Computed values

cubic CuAl intermetallic [Pm3̄m, No. 221] by r²SCAN => unit cell dimension a 2.957 Å, crystal density 5.816 g/cc, mean nearest-neighbor separation 2.561 Å, average distance d_avg from Cu to the 8 nearest atoms 2.561 Å [measured: CuAl (body-centered orthorhombic): density 5.13 g/cm³]
SiSSe [Cmmm], at 2 GPa by rev-vdW-DF2 => unit cell dimension a 7.842 Å, lattice constant b 9.799 Å, c lattice constant 3.491 Å, crystal density 3.444 g/cc, mean nearest-neighbor separation 2.195 Å, shortest Si nearest-neighbour distance 2.143 Å [measured: SiSSe (phase not stated) at ambient pressure: density 2.63 g/cm³ (orthorhombic, shock-synthesised)]
Ta2TiSi2C5 [P3m1], -4.5% biaxial strain in the (11-20) plane by r²SCAN => unit cell dimension a 3.170 Å, c lattice constant 13.01 Å, crystal density 7.387 g/cc, mean nearest-neighbor separation 1.932 Å, shortest Ti nearest-neighbour distance 1.948 Å, largest Ti–ligand distance in the first coordination shell 2.042 Å
orthorhombic CaZnGa₂ intermetallic [Cmcm, No. 63] by r²SCAN => unit cell dimension a 4.430 Å, lattice constant b 10.45 Å, c lattice constant 6.648 Å, crystal density 5.284 g/cc, mean nearest-neighbor separation 2.728 Å
tetragonal LaYO₂Te [I4mm, No. 107] by r²SCAN => unit cell dimension a 4.024 Å, c lattice constant 12.85 Å, crystal density 6.184 g/cc, mean nearest-neighbor separation 2.531 Å, average distance d_avg from Te to the 22 nearest atoms 3.786 Å
tetragonal magnesium copper zinc selenide (MgCuZn₂Se₄) [I4̄2m, No. 121] by r²SCAN => unit cell dimension a 5.646 Å, c lattice constant 11.55 Å, crystal density 4.823 g/cc, mean nearest-neighbor separation 2.431 Å, average distance d_avg from Zn to the 4 nearest atoms 2.450 Å
trigonal copper hafnium phosphide (Cu₂HfP₂) [P3̄m1, No. 164], at 2 GPa by r²SCAN => unit cell dimension a 3.765 Å, c lattice constant 6.105 Å, crystal density 8.145 g/cc, mean nearest-neighbor separation 2.360 Å, shortest Cu nearest-neighbour distance 2.288 Å, largest Cu–ligand distance in the first coordination shell 2.368 Å [measured: Cu2HfP2 (P-3m1) at ambient pressure: a = 3.799, c = 6.16 Å (powder)]
MgLa2VO6 [R-3] by HSE06 => unit cell dimension a 5.559 Å, c lattice constant 13.24 Å, crystal density 6.312 g/cc, mean nearest-neighbor separation 2.029 Å
Ta8AlGaGe2 [P422] by r²SCAN => unit cell dimension a 6.270 Å, c lattice constant 5.123 Å, crystal density 13.93 g/cc, mean nearest-neighbor separation 2.638 Å, average distance d_avg from Ta to the 15 nearest atoms 3.063 Å
tetragonal Ca₈SnGeP₂ [I4/mmm, No. 139] by r²SCAN => unit cell dimension a 7.093 Å, c lattice constant 14.13 Å, crystal density 2.680 g/cc, mean nearest-neighbor separation 3.045 Å, shortest Ca nearest-neighbour distance 3.033 Å, largest Ca–ligand distance in the first coordination shell 3.656 Å
hexagonal diamond Si [P63/mmc], -2% biaxial strain in the (11-20) plane by HSE06 => unit cell dimension a 3.784 Å, c lattice constant 6.203 Å, crystal density 2.390 g/cc, mean nearest-neighbor separation 2.319 Å, shortest Si nearest-neighbour distance 2.319 Å, largest Si–ligand distance in the first coordination shell 2.338 Å [measured: unstrained Si (diamond type, Fd-3m): density 2.33 g/cm³; unstrained Si (δ, hP4, P63/mmc): a = 3.8, c = 6.28 Å (metastable, decompressed from β-Si)]
tiemannite (HgSe), -3% (111) biaxial strain by r²SCAN => unit cell dimension a 6.130 Å, crystal density 8.079 g/cc, mean nearest-neighbor separation 2.646 Å, shortest Hg nearest-neighbour distance 2.646 Å, largest Hg–ligand distance in the first coordination shell 2.661 Å, ε⊥ (normal to the (111) plane) 2.856 % [measured: unstrained HgSe (tiemannite, F-43m): density 8.266 g/cm³; unstrained HgSe (zinc blende, F-43m): a = 6.07 Å (300 K)]
GaBP2 [P-4m2], at 4 GPa by r²SCAN => unit cell dimension a 3.449 Å, c lattice constant 5.098 Å, crystal density 3.902 g/cc, mean nearest-neighbor separation 2.090 Å, shortest P nearest-neighbour distance 2.030 Å, largest P–ligand distance in the first coordination shell 2.271 Å
Ag2ZnCl4 [I-4] by r²SCAN => unit cell dimension a 5.714 Å, c lattice constant 10.96 Å, crystal density 3.925 g/cc, mean nearest-neighbor separation 2.367 Å
cubic potassium sodium antimonide (KNa₂Sb) [Fm3̄m, No. 225] by PBEsol => unit cell dimension a 7.674 Å, crystal density 3.040 g/cc, mean nearest-neighbor separation 3.323 Å [measured: a = 7.724 Å (X-ray diffraction)]
monoclinic AgAl₂S₃I [Cm, No. 8] by r²SCAN => unit cell dimension a 12.82 Å, lattice constant b 3.748 Å, c lattice constant 7.257 Å, crystal density 3.708 g/cc, mean nearest-neighbor separation 2.330 Å, interaxial angle β in the conventional cell 98.69 degrees
monoclinic InGaSe₂I₂ [Cm, No. 8], -0.75% (010) biaxial strain by r2SCAN+D3(BJ) => unit cell dimension a 15.23 Å, lattice constant b 4.038 Å, c lattice constant 7.262 Å, crystal density 4.989 g/cc, mean nearest-neighbor separation 2.542 Å, shortest In nearest-neighbour distance 2.617 Å
rhombohedral Ca₂BN₂Cl [R3̄m, No. 166] by r²SCAN => unit cell dimension a 3.824 Å, c lattice constant 25.06 Å, crystal density 2.424 g/cc, mean nearest-neighbor separation 1.953 Å [measured: Ca2BN2Cl (orthorhombic): density 2.523 g/cm³ (from X-ray cell)]
tetragonal mercury lead sulfide (HgPbS₂) [P4̄m2, No. 115], at 1.5 GPa by HSE06 => unit cell dimension a 4.349 Å, c lattice constant 6.286 Å, crystal density 6.591 g/cc, mean nearest-neighbor separation 2.626 Å, shortest S nearest-neighbour distance 2.563 Å, largest S–ligand distance in the first coordination shell 2.814 Å
MgSc2O [R3m] by PBEsol => unit cell dimension a 3.204 Å, c lattice constant 22.93 Å, crystal density 3.181 g/cc, mean nearest-neighbor separation 2.446 Å
orthorhombic BaSrAl₄S₄Se₄ [C222, No. 21], at 2 GPa by r²SCAN => unit cell dimension a 6.033 Å, lattice constant b 10.77 Å, c lattice constant 10.86 Å, crystal density 3.656 g/cc, mean nearest-neighbor separation 2.417 Å, shortest Ba nearest-neighbour distance 3.236 Å
Ta8Al [I4/mmm], +1% biaxial strain in the (001) plane by r²SCAN => unit cell dimension a 9.776 Å, c lattice constant 3.381 Å, crystal density 15.15 g/cc, mean nearest-neighbor separation 2.847 Å, shortest Al nearest-neighbour distance 2.851 Å, largest Al–ligand distance in the first coordination shell 2.851 Å
Ag2VPO6 [C2/m], -1% biaxial strain in the (010) plane by r²SCAN => unit cell dimension a 12.21 Å, lattice constant b 6.281 Å, c lattice constant 6.269 Å, crystal density 5.438 g/cc, mean nearest-neighbor separation 1.709 Å, shortest V nearest-neighbour distance 1.625 Å [measured: Ag2VPO6 (C2/m): a = 12.431, b = 6.298, c = 6.3 Å (single crystal, single-crystal X-ray diffraction, on the paper's own axes)]
chalcopyrite-type ZnSnP₂, +1.6% [001] uniaxial strain by HSE06 => unit cell dimension a 5.640 Å, c lattice constant 11.53 Å, crystal density 4.457 g/cc, mean nearest-neighbor separation 2.433 Å, shortest Zn nearest-neighbour distance 2.404 Å, largest Zn–ligand distance in the first coordination shell 2.404 Å [measured: unstrained ZnSnP2 (chalcopyrite, I-42d): a = 5.651, c = 11.302 Å (ordered, X-ray diffraction), density 4.53 g/cm³ (from lattice constants)]
VSbO5 [C2/c] by HSE06 => unit cell dimension a 7.204 Å, lattice constant b 8.548 Å, c lattice constant 7.229 Å, crystal density 4.151 g/cc, mean nearest-neighbor separation 1.755 Å, interaxial angle β in the conventional cell 114.7 degrees
TaNb3N4 [Cmm2] by r²SCAN => unit cell dimension a 5.758 Å, lattice constant b 5.898 Å, c lattice constant 5.107 Å, crystal density 9.875 g/cc, mean nearest-neighbor separation 2.221 Å
trigonal Ta₂TiCo₉ intermetallic [P3̄m1, No. 164] by r²SCAN => unit cell dimension a 5.065 Å, c lattice constant 6.202 Å, crystal density 11.33 g/cc, mean nearest-neighbor separation 2.518 Å, shortest Co nearest-neighbour distance 2.513 Å, largest Co–ligand distance in the first coordination shell 2.553 Å
rhombohedral Ga₃AlBP₅ [R3m, No. 160], -2.25% [112̄0] uniaxial strain by HSE06 => unit cell dimension a 3.738 Å, c lattice constant 46.41 Å, crystal density 3.619 g/cc, mean nearest-neighbor separation 2.230 Å, shortest Ga nearest-neighbour distance 2.307 Å, largest Ga–ligand distance in the first coordination shell 2.358 Å
Zr3C2 [R-3c] by r²SCAN => unit cell dimension a 5.748 Å, c lattice constant 16.23 Å, crystal density 6.385 g/cc, mean nearest-neighbor separation 2.320 Å
InScCu2O2Te2 [P4mm], at 15 GPa by r²SCAN => unit cell dimension a 3.704 Å, c lattice constant 8.900 Å, crystal density 7.807 g/cc, mean nearest-neighbor separation 2.316 Å, shortest Te nearest-neighbour distance 2.534 Å, largest Te–ligand distance in the first coordination shell 2.575 Å
BaTiO3 [Amm2] by r²SCAN => unit cell dimension a 3.964 Å, lattice constant b 5.715 Å, c lattice constant 5.748 Å, crystal density 5.948 g/cc, mean nearest-neighbor separation 2.064 Å, shortest Ba nearest-neighbour distance 2.770 Å [measured: a = 3.99, b = 5.669, c = 5.682 Å (diffraction, on the paper's own axes); BaTiO3 (tetragonal, P4mm): density 6000 kg/m³]
rhombohedral NaLi₄NBr₂ [R3̄m, No. 166] by r²SCAN => unit cell dimension a 3.821 Å, c lattice constant 31.36 Å, crystal density 2.822 g/cc, mean nearest-neighbor separation 2.287 Å